Calculations on Se$_6$SnZr$_2$ in P$\bar{3}$1m with rev-vdW-DF2 yield a mean atomic volume of 25.7 Å^3/atom. Calculations on Cr$_6$PSn in Pm$\bar{3}$ with vdW-DF-cx yield a mean atomic volume of 12.3 Å^3/atom. With DFT-PBEsol, we obtain for CrN$_2$Ta$_2$W in P2$_1$/m a mean atomic volume of 11.6 Å^3/atom. With DFT-r2SCAN, we obtain for MgHg3Se2Te2 in Cmm2 a mean atomic volume of 31.8 Å^3/atom. Calculations on AgAsO$_4$Zn in I$\bar{4}$ with Hartree-Fock yield a mean atomic volume of 16.1 Å^3/atom. With SevenNet-0 (machine-learned potential), we obtain for Co$_4$Mn$_3$Pt in P$\bar{4}$m2 a mean atomic volume of 11.8 Å^3/atom. Calculations on Pd$_2$Si$_2$Sr in P4/nmm with MS-B86bl yield a mean atomic volume of 18.6 Å^3/atom. With HSE06+D3(BJ), we obtain for C$_2$H$_7$N$_3$S$_2$ in P$\bar{1}$ a mean atomic volume of 9.7 Å^3/atom. Calculations on Co$_2$CrGe in P4/mmm (biaxially strained by -1.6% in the (110) plane) with DFT-r2SCAN yield a mean atomic volume of 11.4 Å^3/atom. With WC, we obtain for rock-salt SnSe in Fm-3m (+2.25% biaxial strain in the (111) plane) a mean atomic volume of 26.7 Å^3/atom. When unstrained SnSe (Fm-3m) is measured, the volume is 27.27 Å³/atom (diffraction). With r²SCAN+D3(BJ), we obtain for C$_8$H$_{20}$Cu$_2$I$_2$N$_4$S$_4$ in P$\bar{1}$ (biaxially strained by -0.75% in the (010) plane) a mean atomic volume of 12.0 Å^3/atom. As measured, unstrained C8H20Cu2I2N4S4 (P-1) has a volume of 12.75 Å³/atom (296 K, diffraction). Calculations on Cr$_4$V$_3$ in R$\bar{3}$ (at 5 GPa) with MACE-MPA-0 (machine-learned potential) yield a mean atomic volume of 12.1 Å^3/atom. With DFT-PBEsol, we obtain for Ag$_2$Au$_2$Ga in P4/mbm ([110] axis strained uniaxially by -3%) a mean atomic volume of 17.8 Å^3/atom. Calculations on Cd$_2$HgPbSe$_4$ in Fmm2 with DFT-PBEsol yield a mean atomic volume of 30.9 Å^3/atom. Calculations on Co$_2$Nb in P6$_3$/mmc (biaxially strained by -1.5% in the (10$\bar{1}$0) plane) with DFT-HSE06 (remark: doubtful) yield a mean atomic volume of 13.7 Å^3/atom. In the lab, unstrained Co2Nb (Fd-3m) shows a volume of 12.95 Å³/atom (diffraction). With SevenNet-0 (machine-learned potential), we obtain for NbPt2 in Immm a mean atomic volume of 16.3 Å^3/atom. Measurements on it find a volume of 15.60 Å³/atom (diffraction).